Computed values

Ca2Pt4CuGe3 (space group P-4m2, No. 115), neutral Pt vacancy defect (site 3 of 3), 30-atom supercell, elemental reference states by PET-OMat-S (machine-learned potential) → formation energy 1.37 eV
Sn2SSe2Te(110) slab (space group Imm2, No. 44), t_film = 10.9 Å by N12 (remark: doubtful: it includes the strain energy of another functional's geometry) → surface formation energy 0.15 J/m2
TiV2 (space group P63/mmc) by SOGGA (remark: doubtful: it includes the strain energy of another functional's geometry) → enthalpy of formation 0.07 eV per atom
Sn3Ge2 (space group C2, No. 5), Sb atom occupying a Sn lattice site (site 1 of 6), 1/18 substitution by vdW-DF3-opt1 → electronic DOS in a window of about ±0.4 eV centered on the Fermi energy 0.163 states/eV per atom
TiSnS2Se2 (space group Cm, No. 8) by r2SCAN → lattice parameter a 12.88 angstrom, b 7.140 angstrom, c-axis lattice parameter 7.533 angstrom
RaWF6(11-20) slab (space group R-3m, No. 166), t_film = 11.4 Å by r2SCAN+SOC → surface formation energy 0.23 J/m2
CuInTe2 (space group I-42d), Rh substituting for Cu, 1 in 8 by r2SCAN → doped-site bond distance d_avg, averaged over the 4 nearest neighbours 2.563 angstrom, relative variation of the volume per atom 0.092 %
La3Pd(110) slab (space group Cmcm, No. 63), t_film = 7.3 Å by r2SCAN → work function φ 2.75 eV
Ti8Si(100) slab (space group I4/mmm, No. 139), t_film = 12.9 Å by WC → work function φ 2.89 eV
SrMoF6(110) slab (space group I4/m, No. 87), t_film = 13.0 Å by PBEsol → work function φ 4.71 eV
BiSeI (space group P21/m) by r2SCAN+D3(BJ) → calculated band gap 1.61 eV; vs lab value: BiSeI (Pnma): optical gap 1.28 eV (optical absorption)
K2CdTiO4 (space group I-4, No. 82), vanadium atom occupying a Ti lattice site, 1/4 substitution by PBEsol (remark: doubtful: it relaxed to a cell whose proportions differ from the given one's by over 8%) → substitution energy E_sub 2.29 eV
Sc4RuRh2Sn (space group R-3m, No. 166), In atom occupying a Sn lattice site, 1/4 substitution by HISS → electronic DOS in a window of about ±0.4 eV centered on the Fermi energy 0.337 states/eV per atom
La2Sb (space group Pnma, No. 62) by HSE06 → calculated band gap 0.00 eV; vs lab value: La2Sb (I4/mmm): band gap 0 eV (a metal, no gap)
Sr2TiRuO6 (space group Fm-3m), neutral Ti-on-Sr antisite, 40-atom cell by r2SCAN → average outward displacement of the defect's nearest neighbors -0.070 angstrom, largest displacement of a host atom 0.771 angstrom
MoSSe, two-dimensional crystal by r2SCAN → calculated largest gap near E_F 1.608 eV, calculated gap between the highest occupied and lowest unoccupied levels 1.608 eV